Computed values

According to r2SCAN, the (311) surface of Mn3Fe5 (space group Cmmm) has a work function Φ of 3.96 eV. According to r2SCAN, beta-brass (CuZn) (space group Pm-3m) has a formation energy from the elements of -0.11 eV/atom. In experiments on CuZn (Pm-3m), the formation enthalpy is -23.9 kJ/mol. According to HSE06, pyrochlore Lu2O7V2 has a calculated E_gap of 2.06 eV. According to AFQMC on cohesion (with the RPA's size correction), chalcopyrite-type CuN2P has an E_coh (AFQMC) of 4.495 eV/atom and a fraction of the cohesive energy due to electron correlation of 54 %. According to PBEsol+DMFT at 600 K with a fixed double counting, paramagnetic, the titanium molybdenum germanide Ti2MoGe2 (space group P4/mbm) has a PM-state E_gap (DMFT) of 0.0 eV, a mass renormalisation factor within DMFT of 1.15, a γ_DMFT per f.u. of 4.7 mJ/(mol K²), a largest equal-time local moment along one axis in DMFT of 1.76 Bohr magnetons and a maximum single-axis long-lived local moment of the paramagnetic phase from DMFT of 0.09 Bohr magnetons. At the r2SCAN+rVV10 level, NiAs-type AsTi(10-11) (space group P6_3/mmc) shows a specific surface energy of 1.75 J m⁻². At the r2SCAN level, IO12Tm6 (space group R-3) shows a volume of 13.1 Å³/atom. At the r2SCAN+rVV10 level, the aluminum sulfide AlS (space group R3m) shows a crystal density of 2.25 g/cm^3, an energy relative to competing phases of 39 meV atom⁻¹ and an E_coh per atom of 4.42 eV/atom. At the PBEsol level, the (001) surface of CaNi2Ge2 (space group I4/mmm) (no spin) shows a specific surface energy of 1.22 J m⁻². At the r2SCAN level, intermetallic DyV2Ga4(301) (space group I4/mmm) shows a specific surface energy of 1.55 J m⁻². At the r2SCAN level, the gadolinium bismuth oxide Gd3BiO3 (space group C2/m) shows a formation energy from the elements of -2.96 eV/atom. According to r2SCAN, Fe6CoAl (space group R-3m) has a volume of 11.8 Å³/atom. According to r2SCAN, the titanium palladium germanide Ti6PdGe (space group Pm-3) has a bulk elastic modulus of 137 GPa. At the HSE06 level, C14H7O3N2Cl2F (space group P-1) shows a calculated E_gap of 3.25 eV. At the r2SCAN level, the calcium titanium oxide Ca4Ti4O11 (space group P1) shows a volume of 11.9 Å³/atom. At the r2SCAN level, intermetallic Fe2Co3Ga(10-13) (space group P-3m1) shows a specific surface energy of 2.50 J m⁻². At the PBEsol+DMFT at 600 K level, the silver iron vanadium oxide Ag3FeV2O8 (space group C2/c) shows a magnetic-ion contribution to the states at the poorer edge of the DMFT gap (0 if there is no gap or a wide band sets it) of 1 %. According to r2SCAN, the titanium silver carbide Ti4AgC3 (space group P6_3/mmc) has a volume of 12.2 Å³/atom. At the r2SCAN level, Cu2GeSe2S (space group Cmc21) shows a volume of 20.4 Å³/atom. At the derived from DFT (r2SCAN) level, the lutetium hafnium oxide Lu4Hf3O12 (space group P-1) shows an Eg (r2SCAN starting point of G0W0) of 4.90 eV. According to the RPA on formation and cohesion (on r2SCAN's orbitals), intermetallic Fe7Ir (space group Im-3m) has a RPA atomization energy per atom of 4.74 eV/atom and a RPA energy of formation ΔEf of -0.14 eV/atom. At the r2SCAN level, the (116) surface of La4Zn2O (space group I4/mmm) shows a specific surface energy of 0.94 J m⁻². At the r2SCAN level, BaCsPS4 (space group Pnma) shows a crystal density of 3.47 g/cm^3, an energy relative to competing phases of -43 meV atom⁻¹ and an E_coh per atom of 3.99 eV/atom. At the r2SCAN level, S3SeSr4 (space group C2/m) shows a volume of 28.4 Å³/atom. At the r2SCAN level, scheelite-type YVO4 (space group I41/a) shows a volume of 11.8 Å³/atom. As measured, YVO4 (I41/amd) has a volume of 13.28 Å³/atom (diffraction). At the r2SCAN+rVV10 level, S2Te (space group R-3m) shows a crystal density of 4.25 g/cm^3, an energy relative to competing phases of 89 meV atom⁻¹ and an E_coh per atom of 2.80 eV/atom. According to r2SCAN+rVV10, CCs3FO3 (space group R-3c) has a formation energy from the elements of -2.17 eV/atom. At the r2SCAN+rVV10 level, zinc-blende AsIn(110) (space group F-43m) shows an E_vac − E_VBM of 5.10 eV. When it is measured, the ionisation energy is 5.31 eV (single crystal, (110) face, 2.5e+15 carriers per cm³, 300 K, photoelectric emission). According to r2SCAN, the magnesium vanadium oxide MgVO3 (space group Cmcm) (remark: the magnetic order is undecided) has a maximum local magnetic moment of 0.72 Bohr magnetons, a magnetization of 0.17 T and an energy advantage of parallel spin alignment over the best alternative arrangement of 0.0 meV per magnetic atom. At the r2SCAN level, filled skutterudite Fe4LaSb12 shows a bulk elastic modulus of 73 GPa. Measurements on it find a bulk modulus of 89 GPa (skutterudite, 298 K, 99% dense). According to r2SCAN, intermetallic Fe2Ni3 (space group I4/mmm) has a magnetic moment per atom of 1.55 Bohr magnetons per atom. Experiment gives Fe0.4Ni0.6 (alloy, Fm-3m) a saturation moment per atom of 1.45 μB. At the r2SCAN level, Na2NiH5 (space group P4/nmm) shows a first-stage gravimetric H2 release capacity of 2.76 %.